Cs3FBr2 (P-3m1) by HSE06 → volume 41.1 Å³ per atom
ScTa$_3$Zr$_2$ (P$\bar{6}$2m, No. 189) by PBEsol → volume 19.8 Å³ per atom
GaAlB$_3$N$_5$ (R3m, No. 160), (0001) in-plane biaxial strain of +1.5% by HSE06 → volume 8.0 Å³ per atom
Pb2CdSTe2 (P-3m1) by PBEsol → volume 28.5 Å³ per atom
In4As2NP (Cm), at 0.5 GPa by r2SCAN → volume 24.0 Å³ per atom
MgSiAs$_2$ (Pna2$_1$, No. 33) by r2SCAN → volume 23.5 Å³ per atom
BaPbLu$_4$O$_8$ (Amm2, No. 38), (001) in-plane biaxial strain of -1.5% by PBEsol → volume 14.2 Å³ per atom
Sc$_2$Y (I4/mmm, No. 139) by LDA → volume 24.7 Å³ per atom
Y$_3$Ru$_2$Ni (P4/mmm, No. 123), (110) in-plane biaxial strain of +1% by SevenNet-0 (machine-learned potential) → volume 19.9 Å³ per atom
Cs$_5$NaH$_4$F$_2$ (Cmmm, No. 65) by SevenNet-l3i5 (machine-learned potential) → volume 29.3 Å³ per atom
AuInS$_2$ (Pmn2$_1$, No. 31) by r²SCAN+D3(BJ)-ATM → volume 24.7 Å³ per atom
CaAu$_2$O$_4$ (I4$_1$/a, No. 88) by HISS+SOC → volume 12.9 Å³ per atom [measured: volume 12.86 Å³/atom (diffraction)]
RbCdCl$_2$Br (P4/mmm, No. 123) by HSE06 → volume 30.4 Å³ per atom
Hf4AgZnN2 (P-6m2) by r2SCAN → volume 15.8 Å³ per atom
SrBi$_2$HfO$_6$ (R3, No. 146), external pressure of 4 GPa by PBEsol → volume 14.8 Å³ per atom
MgZnSeS (P1, No. 1), (001) in-plane biaxial strain of +1.2% by PET-MAD-S 1.6 (machine-learned potential) → volume 22.6 Å³ per atom